First-principles data

* TiTaRu2 [Fm-3m, cubic], (110) face, 6.6-Å-thick slab: PBE electron work function 4.55 eV
* Ti4AlC2Sb [P-6m2], Sn substituting for Al, 1 in 4: PBE density of states N(E) averaged over approximately E_F ± 0.4 eV 0.501 states/eV per atom
* WTiO4 [Cm, monoclinic]: r2SCAN formation enthalpy -2.57 eV/atom
* GaAl2As3 [P3m1, trigonal], (11-20) face, 8.0-Å-thick slab: r2SCAN surface energy 0.80 J m-2
* CrNbO4 [I-4m2], (100) surface, 3.9 Å film: r2SCAN electron affinity (EA) 4.17 eV
* GeSi2N4 [P2_1/m, monoclinic], C_N defect (site 3 of 4), 1/16 substitution: PBEsol substitution energy E_sub 3.43 eV
* Sc2InAl2N5 [C2/m, monoclinic], (110) face, 5.9-Å-thick slab: PBE electron affinity (EA) 3.01 eV
* Ge5SiN8 [I-4], Bi substituting for Ge (site 2 of 2), 1 in 10: PBE substitution energy E_sub 4.29 eV
* AuAlAsBr [Cc, monoclinic], (010) face, 22.8-Å-thick slab: r2SCAN+D4 IP 5.41 eV
* InGaPAs [P3m1, trigonal], (11-20) face, 4.1-Å-thick slab: PBE+D3 (remark: doubtful: it includes the strain energy of another functional's geometry) surface energy 0.58 J m-2
* TaWS2Se2 [P-6m2, hexagonal]: PBE+D3(BJ) formation enthalpy -0.87 eV/atom
* InSbTe3 [R3m, rhombohedral], two-dimensional (2D) nanosheet, 1L: PBE+D3(BJ) (remark: doubtful) electron affinity (EA) 4.50 eV
* Mn2ZnAl [P4/mmm, tetragonal], (110) face, 5.8-Å-thick slab: revPBE density of states N(E) averaged over approximately E_F ± 0.2 eV 0.778 states/eV per atom, electron spin polarization in an energy window around E_F -19.88 %, highest spin moment of any atom 3.213 Bohr magnetons
* GaAl3P2As2 [P1, triclinic], neutral Al_Ga defect, 32 atoms/cell: PBEsol average outward displacement of the defect's nearest neighbors 0.004 Å, max. displacement of host atoms 0.008 Å
* α-molybdenum(IV) telluride, two-dimensional (2D) nanosheet, 1L: rev-vdW-DF2 computed bandgap 1.10 eV; vs experiment: MoTe2 (P63/mmc): optical gap = 1.1 eV (nanostructure, 1 layer, absorption spectrum)
* SnGe2Se2Te [P3m1, trigonal], (11-20) face, 4.1-Å-thick slab: HSEsol electron affinity (EA) 3.86 eV